Calculated properties

crystal, symmetry, system, method, remark, result, experimental value
Co5MnZn2(100), I4/mmm, slab thickness = 6.0 Å, SevenNet-l3i5 (machine-learned potential), -, surface energy 1.44 J/m², -
NiAu2In, -, "(100) film, about 8 Å thick ({110} on the underlying tetragonal axes), with Al for the outermost In", r2SCAN meta-GGA, -, work function 4.80 eV, -
CCr2N3Ti2, R-3m, -, DFT (PBEsol), -, density of states within about 0.4 eV of the Fermi level 0.689 states/eV per atom; spin polarisation near the Fermi level 36.56 %; largest spin moment on one atom 1.403 μB, -
CuNa5O2S, P4/mmm, "manganese-on-copper substitution, 1 in every 4 substituted", HSE06 hybrid DFT, -, theoretical widest gap near the Fermi level 1.814 eV; theoretical gap between filled and empty levels 1.814 eV; net spin moment of the cell 4 μB; largest spin moment on one atom 3.966 μB, -
AlMoNbTi(110), P4mm, slab thickness = 4.6 Å, HSE06 hybrid DFT, -, theoretical band gap 0.00 eV, -
AgCo2(10-11), P-3m1, slab thickness = 8.9 Å, r2SCAN meta-GGA, -, density of states within about 0.2 eV of the Fermi level 0.700 states/eV per atom; spin polarisation near the Fermi level -62.59 %; largest spin moment on one atom 2.064 μB, -
In3La5(101), I4/mcm, slab thickness = 5.5 Å, r2SCAN meta-GGA, -, work function 2.90 eV, -
HgSeTe7Zn7, Pm, -, HSE06 hybrid DFT, -, theoretical widest gap near the Fermi level 1.453 eV; theoretical gap between filled and empty levels 1.453 eV, -
La3NiIn5, P31m, "Sn substituting for In (9-fold site), 1 in 15", HSEsol, -, density of states within about 0.4 eV of the Fermi level 0.381 states/eV per atom, -
Mg2Se4SnZn, I-42m, -, DFT (PBEsol), -, highest zone-centre vibration of the computed cell 266.9 cm⁻¹, -
La3O12SrTi4, Pmm2, "chlorine-on-oxygen substitution (site 2 of 6), 1 in every 24 substituted", DFT (PBEsol), -, density of states within about 0.4 eV of the Fermi level 0.419 states/eV per atom, -
Sr2Zn3Ga4Si, P-4m2, "neutral Zn vacancy (5-fold site), 30-atom cell, from the pure elements", r²SCAN+rVV10, -, defect formation energy 1.21 eV, -
Cd4ZnSeTe4, I-4m2, -, DFT (PBEsol), -, bulk modulus 45 GPa, -
Ni2TaTe2, Pnma, -, HSE12s, -, density of states within about 0.4 eV of the Fermi level 0.353 states/eV per atom, -
Cs2AgBiCl6, I4/m, "(100) surface, 15.1 Å film", HSE06 hybrid DFT, -, ionization potential 6.49 eV, "Cs2AgBiCl6 (Fm-3m): ionisation energy = 6 eV (film, UPS)"
NbW7, P4/mmm, "Mo substituting for W (site 4 of 4), 1 in 28", r2SCAN meta-GGA, -, density of states within about 0.4 eV of the Fermi level 0.382 states/eV per atom, -
C4Cr2MoW, Pmm2, "neutral chromium monovacancy (site 1 of 2), supercell size: 32 atoms", r2SCAN meta-GGA, -, density of states within about 0.4 eV of the Fermi level 0.342 states/eV per atom, -
Rb2Te5, C2/m, "(110) surface, 6.7 Å film", r2SCAN meta-GGA, -, surface energy 0.14 J/m², -
Pd2SiY(100), Pnma, slab thickness = 10.9 Å, DFT (PBEsol), -, density of states within about 0.2 eV of the Fermi level 0.598 states/eV per atom, -
NbW5Mo4, P4/mmm, "(110) surface, 4.5 Å film", HISS, -, density of states within about 0.2 eV of the Fermi level 0.882 states/eV per atom, -
1T-S2Ti, -, "zirconium-on-titanium substitution, 1 in every 9 substituted", rVV10, -, substitution energy -0.57 eV, -
InPd2Tm2, P4/mbm, -, mTASK, -, net moment 0.61 μB per atom, -
CdGa4In3Zn4, I4mm, -, r²SCAN+D3(BJ)-ATM, -, volume 19.0 Å³ per atom, -
KSe3Tl, Cmc21, -, r2SCAN meta-GGA, -, mean electron mass 0.28 electron masses, -
Ti4SbN2S, P-6m2, "(11-20) surface, 7.9 Å film", HSEsol, -, theoretical band gap 0.00 eV, -
IMgSbSe2(010), C2/m, slab thickness = 6.1 Å, HISS+SOC, -, theoretical band gap 1.27 eV, -
Hf2MgPt4Zn, R-3m, -, DFT (PBEsol), -, volume 16.4 Å³ per atom, -
CuIrNiS4, Imma, "neutral nickel-on-iridium antisite defect, 28-atom supercell, elemental reference states", PET-OMat-S (machine-learned potential), -, defect formation energy 0.29 eV, -
AlBInP3(11-20), P3m1, slab thickness = 3.7 Å, r2SCAN meta-GGA, -, electron affinity 3.97 eV, -
Nb2S5Te3W2, P3m1, "neutral sulfur-on-tellurium antisite defect (site 2 of 3), supercell size: 36 atoms", rVV10, -, density of states within about 0.4 eV of the Fermi level 0.474 states/eV per atom, -
Mo3ReS10Ta, -, "indium-on-molybdenum substitution (site 3 of 3) in a sheet, 1 in every 6 substituted", HSE06 hybrid DFT, doubtful, work function 5.37 eV, -
HgTe4Zn3, Cm, -, r2SCAN meta-GGA, -, hole mass (harmonic mean over directions) 0.186 m_e, -